Computed values

[Boltzmann equation in the hybrid HSE06] SnTi2Al2Si2O13 (space group No. 149), temperature: 300: mean lattice thermal conductivity at 300 K by the Boltzmann equation in HSE06 = 14.09 W/(m K), lattice thermal conductivity in its worst direction at 300 K by the Boltzmann equation in HSE06 = 10.81 W/(m K), ratio of the best direction's lattice thermal conductivity to the worst's at 300 K by the Boltzmann equation in HSE06 = 1.45, mean width of the phonons, as a share of their frequency, at 300 K by the Boltzmann equation in HSE06 = 1.10 %, share of the lattice thermal conductivity that is tunnelling between modes at 300 K by the Boltzmann equation in HSE06 = 3.00 %
[Boltzmann equation in the hybrid HSE06] MgTe2 (magnesium telluride) (space group No. 58), temperature: 300: mean lattice thermal conductivity at 300 K by the Boltzmann equation in HSE06 = 3.72 W/(m K), lattice thermal conductivity in its worst direction at 300 K by the Boltzmann equation in HSE06 = 2.91 W/(m K), ratio of the best direction's lattice thermal conductivity to the worst's at 300 K by the Boltzmann equation in HSE06 = 1.73, mean width of the phonons, as a share of their frequency, at 300 K by the Boltzmann equation in HSE06 = 2.27 %, share of the lattice thermal conductivity that is tunnelling between modes at 300 K by the Boltzmann equation in HSE06 = 2.08 %
[Boltzmann equation in the hybrid HSE06] TaLi6Te4I3 (space group No. 146), temperature: 300: mean lattice thermal conductivity at 300 K by the Boltzmann equation in HSE06 = 1.22 W/(m K), lattice thermal conductivity in its worst direction at 300 K by the Boltzmann equation in HSE06 = 1.21 W/(m K), ratio of the best direction's lattice thermal conductivity to the worst's at 300 K by the Boltzmann equation in HSE06 = 1.01, mean width of the phonons, as a share of their frequency, in HSE06 at 300 K = 4.3 %, share of the lattice thermal conductivity that is tunnelling between modes at 300 K by the Boltzmann equation in HSE06 = 9.75 %
[Boltzmann equation in the hybrid HSE06] CsCuO (cesium copper oxide) (space group No. 139), temperature: 300: mean lattice thermal conductivity at 300 K by the Boltzmann equation in HSE06 = 0.87 W/(m K), lattice thermal conductivity in its worst direction at 300 K by the Boltzmann equation in HSE06 = 0.86 W/(m K), ratio of the best direction's lattice thermal conductivity to the worst's at 300 K by the Boltzmann equation in HSE06 = 1.05, mean width of the phonons, as a share of their frequency, at 300 K by the Boltzmann equation in HSE06 = 4.40 %, share of the lattice thermal conductivity that is tunnelling between modes at 300 K by the Boltzmann equation in HSE06 = 17.00 %
[Boltzmann equation in the hybrid HSE06] Y2O3 (yttrium oxide) (space group No. 148), temperature: 300: mean lattice thermal conductivity at 300 K by the Boltzmann equation in HSE06 = 10.92 W/(m K), lattice thermal conductivity in HSE06 at 300 K in the worst direction = 10.6 W/(m K), ratio of the best direction's lattice thermal conductivity to the worst's at 300 K by the Boltzmann equation in HSE06 = 1.05, mean width of the phonons, as a share of their frequency, at 300 K by the Boltzmann equation in HSE06 = 1.60 %, share of the lattice thermal conductivity that is tunnelling between modes at 300 K by the Boltzmann equation in HSE06 = 5.00 %; vs measured: Y2O3 (Ia-3): thermal conductivity 14.8 W/(m K) (polycrystal, 99.99% dense, 295 K, laser flash)
[Boltzmann equation in the hybrid HSE06] W2Be2C3 (space group P63/mmc), temperature: 300 (remark: without scattering by electrons; metallic, and in good metals electrons carry most of the heat; the lattice part leaves out scattering by electrons, so may be too high): mean lattice thermal conductivity at 300 K by the Boltzmann equation in HSE06 = 105.65 W/(m K), lattice thermal conductivity in its worst direction at 300 K by the Boltzmann equation in HSE06 = 41.33 W/(m K), ratio of the best direction's lattice thermal conductivity to the worst's at 300 K by the Boltzmann equation in HSE06 = 3.33
[Boltzmann equation in the hybrid HSE06] calcite-type GaBO3 (space group No. 167), temperature: 300: mean lattice thermal conductivity at 300 K by the Boltzmann equation in HSE06 = 15.62 W/(m K), lattice thermal conductivity in HSE06 at 300 K in the worst direction = 15.5 W/(m K), ratio of the best direction's lattice thermal conductivity to the worst's at 300 K by the Boltzmann equation in HSE06 = 1.02, mean width of the phonons, as a share of their frequency, at 300 K by the Boltzmann equation in HSE06 = 1.16 %, share of the lattice thermal conductivity that is tunnelling between modes at 300 K by the Boltzmann equation in HSE06 = 2.58 %
[Boltzmann equation in the hybrid HSE06] Rb2Mn3S4 (rubidium manganese sulfide) (space group No. 72), temperature: 300 (remark: without scattering by spins): mean lattice thermal conductivity at 300 K by the Boltzmann equation in HSE06 = 1.13 W/(m K), lattice thermal conductivity in its worst direction at 300 K by the Boltzmann equation in HSE06 = 0.67 W/(m K), ratio of the best direction's lattice thermal conductivity to the worst's at 300 K by the Boltzmann equation in HSE06 = 2.33
[Boltzmann equation in the hybrid HSE06] AlTaO4 (space group I41md), temperature: 300: mean lattice thermal conductivity at 300 K by the Boltzmann equation in HSE06 = 10.53 W/(m K), lattice thermal conductivity in its worst direction at 300 K by the Boltzmann equation in HSE06 = 10.31 W/(m K), ratio of the best direction's lattice thermal conductivity to the worst's at 300 K by the Boltzmann equation in HSE06 = 1.03, mean width of the phonons, as a share of their frequency, at 300 K by the Boltzmann equation in HSE06 = 1.91 %, share of the lattice thermal conductivity that is tunnelling between modes at 300 K by the Boltzmann equation in HSE06 = 4.67 %; vs measured: AlTaO4 (C2/m): thermal conductivity 3.9 W/(m K) (polycrystal, 94.5% dense, 298 K, laser flash with DSC heat capacity)
[Boltzmann equation in the hybrid HSE06] K2Cu3Se4O12 (space group No. 2), temperature: 300 (remark: without scattering by spins): mean lattice thermal conductivity at 300 K by the Boltzmann equation in HSE06 = 0.74 W/(m K), lattice thermal conductivity in its worst direction at 300 K by the Boltzmann equation in HSE06 = 0.42 W/(m K), ratio of the best direction's lattice thermal conductivity to the worst's at 300 K by the Boltzmann equation in HSE06 = 2.60
[Boltzmann equation in the hybrid HSE06] MgBeS2 (magnesium beryllium sulfide) (space group No. 33), temperature: 300: mean lattice thermal conductivity at 300 K by the Boltzmann equation in HSE06 = 19.16 W/(m K), lattice thermal conductivity in HSE06 at 300 K in the worst direction = 18.1 W/(m K), ratio of the best direction's lattice thermal conductivity to the worst's at 300 K by the Boltzmann equation in HSE06 = 1.16, mean width of the phonons, as a share of their frequency, at 300 K by the Boltzmann equation in HSE06 = 0.65 %, share of the lattice thermal conductivity that is tunnelling between modes at 300 K by the Boltzmann equation in HSE06 = 1.10 %
[Boltzmann equation in the hybrid HSE06] GaAlSb2 (gallium aluminum antimonide) (space group No. 122), temperature: 300: mean lattice thermal conductivity at 300 K by the Boltzmann equation in HSE06 = 45.30 W/(m K), lattice thermal conductivity in its worst direction at 300 K by the Boltzmann equation in HSE06 = 43.28 W/(m K), ratio of the best direction's lattice thermal conductivity to the worst's at 300 K by the Boltzmann equation in HSE06 = 1.07, mean width of the phonons, as a share of their frequency, at 300 K by the Boltzmann equation in HSE06 = 0.41 %, share of the lattice thermal conductivity that is tunnelling between modes at 300 K by the Boltzmann equation in HSE06 = 0.36 %
[Boltzmann equation in the hybrid HSE06] CaTaNbO4 (space group Pma2), temperature: 300: mean lattice thermal conductivity at 300 K by the Boltzmann equation in HSE06 = 25.08 W/(m K), lattice thermal conductivity in HSE06 at 300 K in the worst direction = 8.12 W/(m K), ratio of the lattice thermal conductivity in HSE06 at 300 K in the best direction to that in the worst = 4.3, mean width of the phonons, as a share of their frequency, in HSE06 at 300 K = 0.5 %, share of the lattice thermal conductivity that is tunnelling between modes at 300 K by the Boltzmann equation in HSE06 = 1.35 %
[Boltzmann equation in the hybrid HSE06] WBO3 (space group No. 167), temperature: 300, grain: 20 (remark: without scattering by spins): mean lattice thermal conductivity at 300 K by the Boltzmann equation in HSE06 = 28.58 W/(m K), lattice thermal conductivity in its worst direction at 300 K by the Boltzmann equation in HSE06 = 28.29 W/(m K), ratio of the best direction's lattice thermal conductivity to the worst's at 300 K by the Boltzmann equation in HSE06 = 1.02, mean lattice thermal conductivity in grains of 20 nm at 300 K by the Boltzmann equation in HSE06 = 7.49 W/(m K)
[Boltzmann equation in the hybrid HSE06] NaCuO2 (sodium copper oxide) (space group No. 12), temperature: 300: mean lattice thermal conductivity at 300 K by the Boltzmann equation in HSE06 = 16.58 W/(m K), lattice thermal conductivity in its worst direction at 300 K by the Boltzmann equation in HSE06 = 4.15 W/(m K), ratio of the best direction's lattice thermal conductivity to the worst's at 300 K by the Boltzmann equation in HSE06 = 9.15, mean width of the phonons, as a share of their frequency, at 300 K by the Boltzmann equation in HSE06 = 2.16 %, share of the lattice thermal conductivity that is tunnelling between modes at 300 K by the Boltzmann equation in HSE06 = 1.63 %
[Boltzmann equation in the hybrid HSE06] Cs2Cd3Te4 (cesium cadmium telluride) (space group No. 72), temperature: 300: mean lattice thermal conductivity at 300 K by the Boltzmann equation in HSE06 = 0.35 W/(m K), lattice thermal conductivity in its worst direction at 300 K by the Boltzmann equation in HSE06 = 0.23 W/(m K), ratio of the best direction's lattice thermal conductivity to the worst's at 300 K by the Boltzmann equation in HSE06 = 1.75, mean width of the phonons, as a share of their frequency, in HSE06 at 300 K = 4.8 %, share of the lattice thermal conductivity that is tunnelling between modes in HSE06 at 300 K = 27 %